DFT results

Q: What does DFT (PBE) give for Sc3Mn2Cu4Si6 [Immm, No. 71]?
A: The volume per atom is 15 Å3/atom.

Task: estimate the WC result for TaP [P-6m2, No. 187].
Answer: volume per atom 16 Å3/atom

Q: What does r2SCAN meta-GGA give for α-NiS [P63/mmc] (+2.4% biaxial strain in the (0001) plane)?
A: The volume per atom is 14 Å3/atom.
In the lab, unstrained NiS (P63/mmc) shows a volume of 13.60 Å³/atom (diffraction).

Task: estimate the PET-MAD-S 1.6 (machine-learned potential) result for CaZn2PSb [Pmmm].
Answer: volume per atom 23 Å3/atom

Task: estimate the r2SCAN meta-GGA result for TaNbS5 [Pmm2].
Answer: volume per atom 29 Å3/atom

Task: estimate the PET-OMat-S (machine-learned potential) result for Cd5S3Se2 [I-4m2].
Answer: volume per atom 28 Å3/atom

Task: estimate the PET-OMat-S (machine-learned potential) result for Ti2GeSi3 [C2, No. 5] (biaxially strained by -1.5% in the (001) plane).
Answer: volume per atom 14 Å3/atom

Q: What does DFT (PBE) give for ZrNb3N4 [R-3m] (at 4 GPa)?
A: The volume per atom is 11 Å3/atom.